With LDA, we obtain for BiCuLi2 [Fm-3m, No. 225] a density of states within about 0.2 eV of the Fermi level of 0.331 states/eV per atom and a mean Fermi velocity of 7.350 10⁵ m/s.
Calculations on Ge2InGaTe5 [P3m1] with revPBE yield a density of states within about 0.2 eV of the Fermi level of 0.335 states/eV per atom.
Calculations on B2 RhAl [Pm-3m] (at 5 GPa) with PBEsol yield a density of states within about 0.2 eV of the Fermi level of 0.251 states/eV per atom, a mean Fermi velocity of 5.937 10⁵ m/s and a melting point of 2923 K. Experiment gives RhAl (Pm-3m) at ambient pressure a melting point of 2333 K (phase-diagram study by thermal analysis).
With r²SCAN, we obtain for fluorite-type CoSi2 [Fm-3m, No. 225] a density of states within about 0.2 eV of the Fermi level of 0.322 states/eV per atom and a mean Fermi velocity of 7.920 10⁵ m/s.
With LDA+SOC, we obtain for TaTiC2 [P4/mmm] (at 10 GPa) a density of states within about 0.2 eV of the Fermi level of 0.295 states/eV per atom and a mean Fermi velocity of 6.884 10⁵ m/s.
Calculations on Fe6MnPt [P4/mmm, No. 123] with PBE yield a density of states within about 0.2 eV of the Fermi level of 1.088 states/eV per atom, a spin polarisation near the Fermi level of 15.54 % and a largest spin moment on one atom of 2.397 μB.
With revPBE, we obtain for CuS [P4_2/mmc, No. 131] a density of states within about 0.2 eV of the Fermi level of 0.420 states/eV per atom and a mean Fermi velocity of 5.827 10⁵ m/s.
With r²SCAN, we obtain for AlGaSc2 [Cmmm, No. 65] a density of states within about 0.2 eV of the Fermi level of 0.505 states/eV per atom and a mean Fermi velocity of 3.369 10⁵ m/s.
Calculations on C49-Si2Ti (+1.5% [010] uniaxial strain) with LDA yield a density of states within about 0.2 eV of the Fermi level of 0.259 states/eV per atom.
Calculations on AgTa [Cmmm, No. 65] with AM05 yield a density of states within about 0.2 eV of the Fermi level of 0.640 states/eV per atom and a mean Fermi velocity of 5.848 10⁵ m/s.
With PW91, we obtain for a nanosheet of Ge3S2SeTe3 (at the lattice parameters of Sn3S2Te3Se) (remark: doubtful) a density of states within about 0.2 eV of the Fermi level of 0.256 states/eV per atom.
With PBEsol, we obtain for Co [Fm-3m, No. 225] a density of states within about 0.2 eV of the Fermi level of 1.135 states/eV per atom, a mean Fermi velocity of 3.794 10⁵ m/s, a spin polarisation near the Fermi level of -73.36 %, a shear modulus (Hill average) of 119.0 GPa, a Young's modulus (Hill average) of 307.3 GPa and an elastic constant C11 of 341.3 GPa. Measurements on it find a Young's modulus of 199.7 GPa (β (fcc), 298 K) and a C11 of 225 GPa (298 K). Measurements on Co (P63/mmc) find a shear modulus of 79 GPa.
With MS2, we obtain for RuTi [Pm-3m, No. 221] (at the lattice parameters of HfRu) a density of states within about 0.2 eV of the Fermi level of 0.228 states/eV per atom and a mean Fermi velocity of 6.179 10⁵ m/s.
Calculations on a nanosheet of SbSe4V with PBE+rVV10L (remark: not the ground state) yield a density of states within about 0.2 eV of the Fermi level of 0.651 states/eV per atom, a spin polarisation near the Fermi level of 34.55 % and a largest spin moment on one atom of 1.145 μB.
With revPBE, we obtain for AgGa2 [R-3m, No. 166] a density of states within about 0.2 eV of the Fermi level of 0.333 states/eV per atom and a mean Fermi velocity of 11.16 10⁵ m/s.
Calculations on MnNbZr [Imma, No. 74] (+1.6% [001] uniaxial strain) with PBE yield a density of states within about 0.2 eV of the Fermi level of 0.869 states/eV per atom, a spin polarisation near the Fermi level of 13.69 %, a largest spin moment on one atom of 0.457 μB, an energy relative to the unstrained cell of 1.396 meV/atom and a uniaxial stress, positive in tension of 1.663 GPa.